Computed values

- layered LiCoO2 in R-3m: PET-MAD-S 1.6 (machine-learned potential) V/N 8.0 Å³/atom [measured: volume 8.04 Å³/atom (298 K, diffraction)]
- Cd7SSe2Te4 in No. 8, biaxially strained by +0.8% in the (001) plane: DFT (PBE) V/N 32.9 Å³/atom
- LaCoPdSi2 in No. 119: PET-OMat-S (machine-learned potential) V/N 17.4 Å³/atom
- TaW2SnSe3S5 in No. 156, biaxially strained by +1.6% in the (0001) plane: PBE+D3(BJ) (remark: doubtful: the k-mesh, or the interpolation on it, may be too coarse) V/N 20.2 Å³/atom
- Y3Ru in No. 62, biaxially strained by -2% in the (001) plane: DFT (PBEsol) V/N 25.1 Å³/atom
- Ir4Ga3Si in No. 229: DFT (PBE) V/N 14.1 Å³/atom
- CoSeO3F in No. 14: PBE+U V/N 13.0 Å³/atom
- Cd4S2SeTe in No. 47: DFT-LDA V/N 22.0 Å³/atom
- Ga5Al3N8 in No. 156: r2SCAN meta-GGA V/N 11.0 Å³/atom
- CsAgF3 in I4/mcm: WC V/N 17.3 Å³/atom [measured: volume 17.94 Å³/atom (diffraction)]
- Sn2AsBr in No. 38, pressurized to 1 GPa: r²SCAN+rVV10 V/N 26.5 Å³/atom
- ErGdIr2Ge4 in Immm: PBE+U V/N 19.3 Å³/atom